Calculated properties

CuAu-ordered Ga2AsP (P-4m2)
functional: MACE-MPA-0 (machine-learned potential)
volume: 22.2 Å³/atom

monoclinic AlGaAs2 (Cm)
functional: GFN1-xTB (tight binding)
volume: 22.8 Å³/atom

triclinic YTaBr5Cl3 (P1)
functional: PBE+D3(BJ)
volume: 31.2 Å³/atom

monoclinic ZrSn2Se6 (C2/m)
functional: PBE+D3(BJ)
volume: 25.4 Å³/atom

hexagonal graphite (C)
functional: DFT-LDA
volume: 8.6 Å³/atom
measured: volume = 8.82 Å³/atom (diffraction)

monoclinic Zn4S2SeTe (Pm)
functional: DFT (PBEsol)
volume: 22.1 Å³/atom

orthorhombic In2TeS (Pmn2_1)
functional: PET-MAD-S 1.6+D3(BJ) (machine-learned potential)
volume: 27.8 Å³/atom

trigonal Tl2As2TiS6 (P-3)
functional: MACE-MPA-0 (machine-learned potential)
volume: 25.6 Å³/atom

orthorhombic MgCuO2 (Amm2)
functional: MACE-MPA-0 (machine-learned potential)
volume: 11.2 Å³/atom

SnGeSi6O16 (C2)
functional: RPBE
volume: 15.2 Å³/atom

rhombohedral Ge2SiN4 (R3m)
functional: PET-MAD-S 1.6 (machine-learned potential)
volume: 9.3 Å³/atom

tetragonal MnFePt6 (P4/mmm)
functional: PET-OMat-S (machine-learned potential)
volume: 15.0 Å³/atom

cubic Si4SnGe3 (P-43m)
functional: DFT (PBEsol)
volume: 22.6 Å³/atom

SnSi3 (P3m1)
functional: r2SCAN meta-GGA
volume: 23.5 Å³/atom

zinc-blende GaP
functional: DFT (PBE)
volume: 20.9 Å³/atom
measured: volume = 20.24 Å³/atom (diffraction)

monoclinic Co2Cu2In3Al3 (Pm)
functional: PET-OMat-S (machine-learned potential)
volume: 16.5 Å³/atom

MoPt2-type VNi2
functional: DFT (PBE)
volume: 11.5 Å³/atom
measured: volume = 11.57 Å³/atom (diffraction)

rhombohedral CdHgS2 (R3m)
functional: DFT (PBEsol)
volume: 25.2 Å³/atom

La2Co2O3Se2 (I4/mmm)
functional: PET-OMat-S (machine-learned potential)
remark: not the ground state
volume: 17.5 Å³/atom
measured: volume = 16.95 Å³/atom (diffraction)

MnCoNi6 (P4/mmm)
functional: DFT (PBE)
volume: 11.2 Å³/atom

monoclinic Sn3Ge4Si3 (Cm)
functional: GFN1-xTB (tight binding)
volume: 25.8 Å³/atom

orthorhombic InGa2N3 (Cmc2_1)
functional: PET-OMAD-S (machine-learned potential)
volume: 12.6 Å³/atom

wurtzite-derived ZnSiN2
functional: PET-OMat-S (machine-learned potential)
volume: 10.6 Å³/atom

Ge-I
functional: DFT (PBEsol)
volume: 23.2 Å³/atom
measured: volume = 22.64 Å³/atom (298 K, diffraction)